crystal	symmetry	case	theory	remark	result	observed
TaW3Mo2	Cm, monoclinic	ε_[010] = -1%, uniaxial	CHGNet 0.3.0 (machine-learned potential)	-	volume per atom 16.3 Å³/atom	-
AlB5N6	Amm2	at 4.5 GPa	PBE+D3(BJ)	-	me* 0.49 mₑ	-
Pb2SbNbO6	Amm2, orthorhombic	-	GGA-PBEsol	-	harmonic mean of the directional hole effective masses 0.470 mₑ	-
α-PbO	P4/nmm, tetragonal	-	r2SCAN+SOC	-	me* 0.33 mₑ	-
MgSnN2	R-3m, rhombohedral	-	PET-OMat-S+D3(BJ) (machine-learned potential)	-	C44 101.7 GPa; Hill-averaged Poisson ratio 0.207; polycrystalline longitudinal sound velocity 7.157 km s⁻¹; speed of sound (shear waves, polycrystal) 4.349 km s⁻¹; elastic-constant Debye temperature TD 639.4 K	-
AgCl	Pm-3m	-	MACE-MPA-0 (machine-learned potential)	-	energy relative to the rock-salt phase 133.8 meV per atom	-
KCu3O2	R-3m, rhombohedral	-	PBE+D3(BJ)	doubtful: it includes the strain energy of another functional's geometry	ΔEf -0.52 eV per atom	-
ZrSn3Se8	P-3m1, trigonal	ε_biax = +1.5% in the (0001) plane, all other strains zero	LDA	-	calculated band gap 0.20 eV	-
HfZrSi2O8	Pmmm, orthorhombic	-	GGA-PBE	-	calculated direct gap Eg,dir 1.812 eV	-
MgScTe2I	P2/m, monoclinic	-	GGA-PBEsol	-	average Sc-site bond length (4 nearest neighbors) 2.960 angstrom	-
NaZnF3	Pnma, orthorhombic	-1.5% (001) biaxial strain	GGA-PBEsol	doubtful	harmonic mean of the directional hole effective masses 1.605 mₑ	-
TiNbCN	Cm, monoclinic	-	GGA-PBE	doubtful: it includes the strain energy of another functional's geometry	ΔEf -1.22 eV per atom	-
Ga2SeS	P3m1, trigonal	17% unlike-species pairs, P3m1 ordering	PBE+D3(BJ)	-	relative energy taking the P-6m2 atomic ordering with 33% unlike-species pairs as zero -0.469 meV per atom	-
Cs4BiTaBr12	P-3m1	-	PET-MAD-S 1.6+D3(BJ) (machine-learned potential)	-	bulk modulus B 11 GPa	-
cubic perovskite CsGeBr3	-	at a pressure of 0.5 GPa	PBE+D3	-	calculated direct gap Eg,dir 0.585 eV	-
NaGa4	I4/mmm, tetragonal	ε_[001] = +0.5%, uniaxial	AM05	-	calculated band gap 0.00 eV	-
InBiO2	P4mm, tetragonal	-	GGA-PBE	-	softest optical mode frequency at q = 0 (negative if unstable) 86.08 1/cm	-
NaAu2Ni2P4	P-3m1, trigonal	-	GGA-PBEsol	doubtful	density of states within about 0.2 eV of the Fermi energy 0.514 states/eV per atom	-
PtReSe4	P3m1, trigonal	-	LDA	-	density of states within about 0.2 eV of the Fermi energy 0.602 states/eV per atom; DOS spin polarization near EF 66.81 %; maximum spin magnetic moment on a single atom 0.727 μB	-
CuGaAsCl	-	ultrathin sheet, constrained to the CuScAsCl lattice	r²SCAN	doubtful	work function φ 4.05 eV	-
Na3Cd	Fm-3m, cubic	-	GGA-PBEsol	-	density of states within about 0.2 eV of the Fermi energy 0.441 states/eV per atom; Fermi velocity averaged over the Fermi surface 8.324 10⁵ m/s	-
Ga2B2N3As	Pmm2, orthorhombic	-	GLLB-SC	doubtful	harmonic mean of the directional hole effective masses 0.397 mₑ	-
Y3AlO6	R3, rhombohedral	ε_[11-20] = -2.4%, uniaxial	GGA-PBEsol	-	me* 0.54 mₑ	-
Sn5SSe2Te2	Imm2, orthorhombic	constrained to the Ge5SSe2Te2 lattice	GGA-PBEsol	-	mean nearest-neighbour (NN) spacing 2.803 angstrom; average Sn-site bond length (6 nearest neighbors) 2.860 angstrom	-
NiIn4	I4/mmm	-	LDA	doubtful: it includes the strain energy of another functional's geometry	ΔEf 0.02 eV per atom	-
SnSi2	I-4m2	+1.6% biaxial strain in the (110) plane	r²SCAN	-	softest optical mode frequency at q = 0 (negative if unstable) 70.59 1/cm	-
CdHgZr2S6	R32, rhombohedral	ε_biax = +1.6% in the (0001) plane, all other strains zero	GGA-PBEsol	doubtful	harmonic mean of the directional hole effective masses 0.412 mₑ	-
Ba5CoPb3O12	Cm	-	r²SCAN	-	calculated E_CBM − E_VBM over the mesh k-points only (may exceed the true Eg, taken as 0 if below 0.1 eV) 0.00 eV	-
Ga3AlN4	P3m1, trigonal	+0.5% (0001) biaxial strain	HSE06@PBE	-	calculated direct gap Eg,dir 3.806 eV	Ga3AlN4 (alloy, P63mc): band gap = 3.95 eV (film, 106 nm, 300 K, spectroscopic ellipsometry)
Ca3ZnF8	Cmmm, orthorhombic	-	AM05	-	volume per atom 12.8 Å³/atom	-
KLuHf2Se6	Amm2, orthorhombic	-	r²SCAN	doubtful: it includes the strain energy of another functional's geometry	ΔEf -1.42 eV per atom	-
NiSi2	Fm-3m, cubic	ε_[001] = -1.6%, uniaxial	PET-OMAD-S (machine-learned potential)	-	E(ε) − E(0) 1.291 meV per atom; σ_uniaxial (tensile > 0) -2.016 GPa	-